{"formula": "orthorhombic NiPdCu8In2", "sg": "Immm, No. 71", "xc": "PET-OMat-S (machine-learned potential)", "V/N [Å³/atom]": 14}
{"formula": "orthorhombic ordered Mo0.375W0.625", "sg": "Cmmm, No. 65", "xc": "PET-OMat-S (machine-learned potential)", "V/N [Å³/atom]": 16}
{"formula": "rhombohedral ordered Zn0.2Cd0.8Se", "sg": "R3m, No. 160", "xc": "r2SCAN+D4", "V/N [Å³/atom]": 27}
{"formula": "tetragonal Mg2ScSn", "sg": "P4/mmm, No. 123", "xc": "PET-OMAD-S (machine-learned potential)", "V/N [Å³/atom]": 21}
{"formula": "rhombohedral Sc2Ru3Ni", "sg": "R-3m, No. 166", "xc": "PBEsol", "V/N [Å³/atom]": 15}
{"formula": "MgAs2", "sg": "I4122", "xc": "PBEsol", "V/N [Å³/atom]": 24}
{"formula": "GeV3C3Sn", "sg": "Amm2", "xc": "HSE06", "V/N [Å³/atom]": 14}
{"formula": "trigonal Au3O", "sg": "P-31m, No. 162", "xc": "r2SCAN-L", "V/N [Å³/atom]": 16}
{"formula": "Sr2CuZn", "sg": "R3m", "case": "+1.2% uniaxial strain along [11-20]", "xc": "PET-MAD-S 1.6 (machine-learned potential)", "V/N [Å³/atom]": 33}
{"formula": "rhombohedral Ni5AuSn6", "sg": "R-3, No. 148", "xc": "TM", "V/N [Å³/atom]": 18}
{"formula": "orthorhombic HfRhNiCu", "sg": "Pmmm, No. 47", "xc": "HSEsol", "V/N [Å³/atom]": 13}
{"formula": "Cd3Zr", "sg": "P4/mmm", "xc": "rSCAN", "V/N [Å³/atom]": 21, "experiment": "volume = 20.99 Å³/atom (diffraction)"}
{"formula": "tetragonal HfZrPb", "sg": "P4/nmm, No. 129", "xc": "HSEsol", "V/N [Å³/atom]": 23}
{"formula": "orthorhombic YNbO4", "sg": "Cmmm, No. 65", "xc": "PBEsol", "V/N [Å³/atom]": 13, "experiment": "YNbO4 (C2/c): volume = 12.36 Å³/atom (diffraction)"}
{"formula": "Cs2MoCl5", "sg": "P4/mmm", "xc": "PBEsol", "remark": "not the ground state", "V/N [Å³/atom]": 33}
{"formula": "VGe2", "sg": "I4/mmm", "xc": "HSE06", "V/N [Å³/atom]": 14}
{"formula": "tetragonal V2Sn", "sg": "I4/mmm, No. 139", "case": "-2% biaxial strain in the (100) plane", "xc": "PET-OMat-S (machine-learned potential)", "V/N [Å³/atom]": 16}
{"formula": "rhombohedral Y3AlN4", "sg": "R-3m, No. 166", "xc": "r2SCAN", "V/N [Å³/atom]": 13}
{"formula": "orthorhombic CsLi2P", "sg": "Pmmn, No. 59", "xc": "PET-OMat-S (machine-learned potential)", "V/N [Å³/atom]": 25}
{"formula": "GaAl4NAs4", "sg": "Imm2", "case": "at 6 GPa", "xc": "r2SCAN+SOC", "V/N [Å³/atom]": 19}
{"formula": "monoclinic MgZn5CdS7", "sg": "Cm, No. 8", "xc": "r2SCAN+rVV10", "V/N [Å³/atom]": 20}
{"formula": "GaSc2Au", "sg": "Fm-3m", "xc": "PBEsol", "V/N [Å³/atom]": 19}
{"formula": "RuPb2", "sg": "I4/mcm", "case": "at 3 GPa", "xc": "HSE06", "V/N [Å³/atom]": 21}
{"formula": "rhombohedral ordered In0.4Al0.6P0.4Sb0.6", "sg": "R3m, No. 160", "xc": "mBEEF", "V/N [Å³/atom]": 28}